First-principles data

r2SCAN meta-GGA gives Ge$_2$Te$_3$ (No. 166) a DOS within ~0.2 eV of E$_F$ of 0.529 states/eV per atom.

rVV10 gives Pt$_2$S$_2$Se$_4$Sn (No. 8) an E$_{form}$ of -0.4 eV/atom.

r2SCAN meta-GGA predicts that ScGaAl2N4 (Pmm2) (remark: doubtful) has a m$_h$* (harmonic average over directions) of 2.135 m0.

r2SCAN meta-GGA predicts that Ge$_2$Hf (No. 70) (keeping the TiGe$_2$ lattice) (remark: without LO-TO splitting) has a highest Γ-point phonon frequency of 294 cm-1.

PET-MAD-S 1.6 (machine-learned potential) predicts that Al$_4$N$_3$Sb (No. 25) (remark: without LO-TO splitting) has a highest Γ-point phonon frequency of 708 cm-1.

r2SCAN meta-GGA gives NbTiWSi6 (P2) a dimensionless electron–phonon coupling λ$_{el}$-ph of 0.419 and an average distance an electron travels between collisions at 300 K of 7.476 nm.

DFT (PBEsol) gives Cd$_3$Se$_4$Zn (No. 115) (remark: without LO-TO splitting) a highest Γ-point phonon frequency of 210 cm-1.

In the lab, unstrained CeO2 (Fm-3m) shows an electronic permittivity of 5.31 (single crystal, transmissivity and reflectivity) and a refractive index of 2.42 (at 589 nm). DFT (PBEsol) gives ceria (CeO$_2$) (No. 225) (applied [001]–[110] shear of +4.5%) a softest optical mode frequency at q = 0 (negative if unstable) of 269.5 cm-1, an ε$_∞$ (isotropic average) of 7.781 and a directionally averaged long-wavelength refractive index of 2.789.